We ran PET-OMat-S (machine-learned potential) on CrNiSe2 in P-31m (remark: not the ground state) and found that its volume is 16.9 Å³ per atom.
When MgZn4Se2Te3 in I-4m2 is calculated with DFT-PBEsol, the volume is 26.5 Å³ per atom.
When monoclinic In₄NAs₃ in Cm is calculated with DFT-PBEsol, the volume is 24.4 Å³ per atom.
When ScSeH in P-6m2 is calculated with DFT-HSE06, the volume is 13.8 Å³ per atom.
When CsY2TlSe4 in P-6m2 is calculated with DFT-r2SCAN, the volume is 30.8 Å³ per atom.
When Nb4B2SnGe in P-6m2 is calculated with DFT (LDA), the volume is 15.0 Å³ per atom.
As measured, RbCdCl3 (Pnma) has a volume of 26.90 Å³/atom (diffraction). We ran r2SCAN+SOC on hexagonal rubidium cadmium trichloride (RbCdCl₃) in P6₃/mmc and found that its volume is 29.1 Å³ per atom.
When cubic NbNiSn in F4̄3m (at 4.5 gigapascals) is calculated with DFT-HSE06, the volume is 17.1 Å³ per atom.
We ran rVV10 on Sn4S6TeSe in P1 and found that its volume is 26.1 Å³ per atom.
We ran DFT-r2SCAN on tetragonal LaPtGe₃ in I4mm (+3% uniaxial deformation along [001]) and found that its volume is 20.5 Å³ per atom.
When trigonal V₂Nb₂CN in P3m1 is calculated with BEEF-vdW, the volume is 12.4 Å³ per atom.
When hexagonal Sc₆RhP₂ in P6̄2m is calculated with DFT (LDA), the volume is 18.0 Å³ per atom.
When orthorhombic Sr₂Pt₂Si₅Ge in Amm2 is calculated with DFT-PBEsol, the volume is 18.5 Å³ per atom.
We ran DFT-PBEsol on cubic TaAg₂In in F4̄3m and found that its volume is 18.0 Å³ per atom.
When Ti3Nb in Cmcm is calculated with DFT-r2SCAN, the volume is 17.4 Å³ per atom.
We ran PET-OMat-S (machine-learned potential) on tetragonal Hg₄Ag₃ in I4/mmm and found that its volume is 21.5 Å³ per atom.